| Formula | Symmetry | Functional | Width of each of Ce³⁺'s two emission bands at 300 K [meV] |
|---|---|---|---|
| Sr2AlH4I3 | #4 | a calculation of Ce³⁺'s light (PBEsol ΔSCF and a learned potential's force constants) | 340 |
| Sr2BN2F | Pnma | a calculation of Ce³⁺'s light (PBEsol ΔSCF and a learned potential's force constants) | 326 |